Simulation summary

Q: What does PBEsol give for cubic FeGa [Pm3̄m] (remark: without LO-TO splitting)?
A: The top optical phonon is 266 cm-1.

Q: What does HSE06 give for tetragonal LiAgSc₂Te₄ [I4̄]?
A: The calculated smallest direct gap is 2.672 eV.

Q: What does PBEsol give for In3As2 [P-3m1] (remark: without LO-TO splitting)?
A: The top optical phonon is 149 cm-1.

Q: What does HSE06 give for tetragonal Hf₂MoRu [P4/mmm] (remark: doubtful: it includes the strain energy of another functional's geometry)?
A: The energy of formation is -0.45 eV/atom.

In experiments on unstrained MgO (Fm-3m), the volume is 9.35 Å³/atom (300 K, diffraction).
Q: What does PET-OMAD-S (machine-learned potential) give for MgO [P42/mnm] (-1.5% uniaxial strain along [110])?
A: The volume is 12.4 Å³/atom.

Q: What does r2SCAN give for tetragonal MnAg₃S₄ [I4̄2m]?
A: The volume is 21.6 Å³/atom.

Task: estimate the r²SCAN+D3(BJ) result for tetragonal Cd₅OS₄ [I4̄m2].
Answer: mean electron mass 0.14 m_e

Q: What does LDA+SOC give for tetragonal W₅Cr [P4/mmm]?
A: The density of states within about 0.2 eV of the Fermi level is 0.526 states/eV per atom.

Task: estimate the PBEsol result for cubic ScNi₅ [F4̄3m] ((111)-plane biaxial strain: +1.6%).
Answer: density of states within about 0.2 eV of the Fermi level 1.481 states/eV per atom, energy relative to the unstrained cell 6.336 meV/atom and mean in-plane stress, positive in tension 5.062 GPa

Q: What does PET-MAD-S 1.6 (machine-learned potential) give for orthorhombic Cs₄Br₃I [Cmmm]?
A: The shear modulus (Hill average) is 5.21 GPa, the Young's modulus (Hill average) is 13.31 GPa, the Poisson's ratio (Hill average) is 0.278, the longitudinal speed of sound in a polycrystal is 2.158 km/s, the transverse speed of sound in a polycrystal is 1.197 km/s and the elastic Debye temperature is 106.8 K.

Q: What does r2SCAN give for alpha-quartz SiO₂ (at 4 GPa)?
A: The change in volume is -7.981 %.

Q: What does r²SCAN+D3(BJ) give for hexagonal Kr [P6₃/mmc] (at 3 GPa)?
A: The volume is 33.8 Å³/atom.

Q: What does BEEF-vdW give for monoclinic Sn₂Ge₇Si [Cm]?
A: The density of states within about 0.4 eV of the Fermi level is 0.064 states/eV per atom.

Task: estimate the PBEsol result for Hg5S4Te [I-4m2] (on the lattice of Cd5S4Te).
Answer: mean distance to the nearest neighbour 2.559 Å and mean distance from the Hg site to its 4 nearest neighbours 2.582 Å

Q: What does PET-MAD-S 1.6+D3(BJ) (machine-learned potential) give for tetragonal Rb₂GeF₄Br₂ [I4/mmm]?
A: The energy of formation is -2.49 eV/atom.

Q: What does r²SCAN+rVV10 give for hexagonal AuZn₅ [P6̄2m] ((0001)-plane biaxial strain: -1.5%)?
A: The density of states within about 0.2 eV of the Fermi level is 0.190 states/eV per atom, the energy relative to the unstrained cell is 4.602 meV/atom and the mean in-plane stress, positive in tension is -3.105 GPa.

Task: estimate the PBEsol result for monoclinic RbAuTeSe₂ [C2/c].
Answer: hole mass (harmonic mean over directions) 0.528 m_e, shear modulus (Hill average) 8.39 GPa, Young's modulus (Hill average) 21.98 GPa, highest zone-centre vibration of the computed cell 228.3 cm⁻¹, Poisson's ratio (Hill average) 0.309 and longitudinal speed of sound in a polycrystal 2.204 km/s

Task: estimate the PBEsol result for hexagonal BaCu₂Al₃ [P6/mmm].
Answer: elastic constant C33 144.1 GPa, elastic constant C44 57.05 GPa, Drude plasma energy (mean over directions) 4.813 eV, Drude plasma energy (in the basal plane) 4.569 eV, Drude plasma energy (along c) 5.266 eV and resistivity times mean free path, ρλ (mean over directions) 14.89 10⁻¹⁶ Ω m²

Measurements on LaP (Fm-3m) find a volume of 27.34 Å³/atom (diffraction).
Q: What does PET-OMAD-S (machine-learned potential) give for rock-salt LaP?
A: The volume is 26.9 Å³/atom.

As measured, ScCo (Pm-3m) has a volume of 15.55 Å³/atom (diffraction).
Q: What does r2SCAN give for B2 ScCo?
A: The volume is 15.5 Å³/atom.

Q: What does LDA give for Mg3Pd3In [R-3m]?
A: The volume is 17.3 Å³/atom.

Q: What does MS-B86bl give for ZrSc2Al9 [P-3m1] (remark: doubtful)?
A: The energy of mixing from ScAl3 and ZrAl3 in the Pm-3m structure is -2.494 meV/atom.

Q: What does LDA give for Li2SiSe3 [Imm2]?
A: The mean electron mass is 0.39 m_e.

Task: estimate the r²SCAN-L result for tetragonal CoPtSi₄ [P4/mmm] (remark: doubtful).
Answer: density of states within about 0.4 eV of the Fermi level 0.256 states/eV per atom

Q: What does TASK give for trigonal GaPbIO₆ [P312]?
A: The hole mass (harmonic mean over directions) is 0.679 m_e.

Task: estimate the LAK result for tetragonal Zn₂SSe [P4̄m2].
Answer: volume 22.0 Å³/atom

Experiment gives LiCa4B3N6 (Im-3m) a volume of 12.86 Å³/atom (diffraction).
Task: estimate the r2SCAN result for cubic LiCa₄B₃N₆ [Im3̄m].
Answer: volume 12.7 Å³/atom

Task: estimate the PBEsol result for rhombohedral RbLi₂YCl₆ [R3̄] (applied [0001]–[11̄00] shear of +1.8%).
Answer: energy relative to the unstrained cell 0.156 meV/atom and shear stress 0.098 GPa

Task: estimate the WC result for cubic MgY₂Zn [Fm3̄m].
Answer: density of states within about 0.2 eV of the Fermi level 1.098 states/eV per atom and mean Fermi velocity 2.498 10⁵ m/s

Q: What does PBEsol give for monoclinic Ba₄SeS₅ [Cm]?
A: The energy of formation is -1.66 eV/atom.

Task: estimate the PBEsol result for monoclinic In₂AlAs₂Sb [Cm] (remark: without LO-TO splitting).
Answer: top optical phonon 337 cm-1

Task: estimate the r2SCAN result for La3Zn2 [Immm].
Answer: density of states within about 0.2 eV of the Fermi level 1.194 states/eV per atom, Drude plasma energy (mean over directions) 3.070 eV and resistivity times mean free path, ρλ (mean over directions) 16.25 10⁻¹⁶ Ω m²